First-principles data

orthorhombic silicon diselenide | rVV10 | ΔH_f -0.34 eV atom⁻¹ [experiment: formation enthalpy -180 kJ/mol (298 K, thermochemical tables)]
Ta₂AlC MAX phase in No. 194 | HSE06, corrected for spin-orbit coupling | ΔH_f -0.65 eV atom⁻¹
CaC2-type potassium superoxide | RPBE | ΔH_f -0.77 eV atom⁻¹ [experiment: formation enthalpy -280 kJ/mol (tetragonal CaC2 type, 298 K)]
TiNiSb in F-43m | BLYP | ΔH_f -0.42 eV atom⁻¹